With rVV10, we obtain for SnZrHfS6 in R3 a V/N of 23.4 Å^3/atom.

Experimentally, BP (cubic, F-43m) has a formation enthalpy of -29 kcal/mol (295 K, from violet phosphorus). With RPA@r2SCAN, we obtain for wurtzite BP in P63mc a formation energy per atom of -0.50 eV per atom.

With PBEsol+D3(BJ), we obtain for Li2CuGaF6 in C2/m (remark: doubtful: the cell is unstable against strain in DFT) a VRH shear modulus G of 20.69 GPa, a polycrystalline Young's modulus (Hill) of 54.58 GPa, a νH of 0.319, a polycrystalline P-wave velocity of 4.473 km/s, a polycrystalline shear wave velocity of 2.306 km/s and an elastic-constant Debye temperature TD of 344.1 K.

With GGA-PBEsol, we obtain for LiMoTiZr in F-43m a V/N of 16.5 Å^3/atom.

With r²SCAN, we obtain for LaNiGe2Sn in I4mm (remark: without LO-TO splitting) a maximum zone-center phonon frequency (no LO-TO splitting) of 227 cm-1.

In the lab, PbS (Fm-3m) shows a volume of 25.86 Å³/atom (120 K, diffraction). Calculations on galena (PbS) with r2SCAN+rVV10 yield a V/N of 26.2 Å^3/atom.

With MACE-MPA-0 (machine-learned potential), we obtain for Mg2Cd2HgTe5 in Imm2 (+1.6% biaxial strain in the (100) plane) an E(ε) − E(0) of 3.351 meV per atom and an average in-plane stress (tensile positive) of 0.935 GPa.

Calculations on ZnAg2Sr3 in P2/m with BEEF-vdW yield a N(E) within ~0.4 eV of EF of 0.760 states/eV per atom.

With r²SCAN, we obtain for Pt3S2Se4 in P-3m1 (remark: doubtful: it includes the strain energy of another functional's geometry) a formation energy per atom of -0.44 eV per atom.

Calculations on K2Rb2OBr2 in I4/mmm with GGA-PBEsol yield a formation energy per atom of -1.54 eV per atom.

Calculations on PtV2S2Se4 in P3m1 with r2SCAN+rVV10 (remark: without LO-TO splitting) yield a maximum zone-center phonon frequency (no LO-TO splitting) of 335 cm-1.

With PET-OMat-S (machine-learned potential), we obtain for CsCl-type AlRh (-1% biaxial strain parallel to (111)) (remark: without LO-TO splitting) a maximum zone-center phonon frequency (no LO-TO splitting) of 289 cm-1.

With M08-SO, we obtain for LaHI2 in R3m a calculated Eg^dir of 6.265 eV.

With evGW@r2SCAN, we obtain for ordered Ga0.875Al0.125Se in P3m1 a calculated Eg^dir of 2.495 eV.

With r²SCAN, we obtain for CoIrNb in P6_3/mmc (P = 12 GPa) a calculated VBM–CBM gap of 0.00 eV.

With PET-MAD-S 1.6 (machine-learned potential), we obtain for GaIn3AsSb3 in R3m a formation energy per atom of -0.25 eV per atom.

With HSE, we obtain for Mg2Sn2P3As in C2 (+0.75% biaxial strain in the (001) plane) a distance from arsenic to the furthest atom in its first coordination sphere of 2.628 Å and a relative change in the (001) interplanar spacing of -0.660 %.

Calculations on Zn2Pt2LaMg in P-3m1 with rSCAN yield a N(E) within ~0.2 eV of EF of 0.352 states/eV per atom.

Calculations on CuLa2LiO2S2 in P-4m2 (+1.6% biaxial strain parallel to (100)) with GW (G0W0@HSE06) yield a calculated Eg^dir of 3.436 eV.

Experimentally, VLiO3 (C2/c) has a static permittivity of 20 (single crystal, along c). Calculations on VLiO3 in Cm with GGA-PBEsol yield a static k value of 5.4.

Calculations on Au6Sb3TeSe2 in Cm with GGA-PBEsol yield a formation energy per atom of -0.04 eV per atom.

Calculations on Li3Ag2AuF6 in C2/m with r²SCAN yield a softest optical mode frequency at q = 0 (negative if unstable) of 74.39 cm-1, a mean high-frequency relative permittivity of 4.028 and a mean long-wavelength refractive index of 2.007.

With GGA-PBEsol, we obtain for MnSi2 in P6_422 (remark: without LO-TO splitting) a maximum zone-center phonon frequency (no LO-TO splitting) of 470 cm-1.

Calculations on CdCu2SiSe2Te2 in C2 with SCAN+rVV10 yield a hole conductivity effective mass (directional harmonic mean) of 0.196 m_0.